cubic NbSi2 [#225] by DFT (PBEsol) → atomic volume 18 Å³/atom [experiment: NbSi2 (P6222): volume = 14.60 Å³/atom (diffraction)]
Pb3TeO6 [Cmcm] by r2SCAN+rVV10 → atomic volume 20 Å³/atom
orthorhombic Cr3Ga2V3 [#25] by PET-OMat-S (machine-learned potential) → atomic volume 13 Å³/atom
rhombohedral Al4C2Ge [#160], at 16 GPa by DFT (LDA) → atomic volume 12 Å³/atom
rhombohedral CoO2Pt [#166], +0.75% biaxial strain in the (11-20) plane by PET-OMAD-S (machine-learned potential) → atomic volume 10 Å³/atom
hexagonal HfMoN2 [#187] by DFT (PBEsol) → atomic volume 11 Å³/atom
AgAlSeTe [Cc], -3.6% biaxial strain in the (001) plane by DFT (PBE) → atomic volume 27 Å³/atom
orthorhombic Bi4CaCdMn2 [#25] by MACE-MPA-0 (machine-learned potential) → atomic volume 27 Å³/atom
RbKCu2O4 [Amm2], -1.6% biaxial strain in the (001) plane by DFT (PBEsol) → atomic volume 18 Å³/atom
PbFBr [P4/nmm] by DFT (PBEsol) → atomic volume 22 Å³/atom [experiment: volume = 22.10 Å³/atom (diffraction)]
tetragonal AsBrNi2 [#115], +2.4% uniaxial strain along [100] by AM05+U → atomic volume 18 Å³/atom
monoclinic N5Nb4Ta [#12] by MACE-MPA-0 (machine-learned potential) → atomic volume 11 Å³/atom
rhombohedral Bi2Ge2Te5 [#160] by rev-vdW-DF2 → atomic volume 32 Å³/atom
trigonal Re2SeTa2Te7 [#156], at 1.5 GPa by rVV10 → atomic volume 26 Å³/atom
trigonal AlIn2N6Sc3 [#157] by DFT (PBEsol) → atomic volume 14 Å³/atom
Li2InSb [P4/mmm], +1.6% biaxial strain in the (001) plane by PBE+D3(BJ) (remark: doubtful: the k-mesh, or the interpolation on it, may be too coarse) → atomic volume 20 Å³/atom
rhombohedral CaO8Ti4 [#166] by MACE-MPA-0 (machine-learned potential) → atomic volume 13 Å³/atom
tetragonal Al2O6SrZr [#123] by rigid-ion Morse (force field) → atomic volume 10 Å³/atom
tetragonal H4Na2Pt [#139] by DFT (PBEsol) → atomic volume 13 Å³/atom [experiment: volume = 13.49 Å³/atom (diffraction)]
Ge2SSe [R-3m] by DFT (LDA) → atomic volume 20 Å³/atom
InAlPSb [R3m], +2% biaxial strain in the (0001) plane by DFT (LDA) → atomic volume 27 Å³/atom
orthorhombic MgO4Zn3 [#25] by BLYP+D3 → atomic volume 12 Å³/atom
monoclinic C3GePb3Sn [#6] by MACE-MPA-0 (machine-learned potential) → atomic volume 21 Å³/atom
monoclinic LiS2Sb [#15], +1.6% uniaxial strain along [010] by DFT (LDA) → atomic volume 19 Å³/atom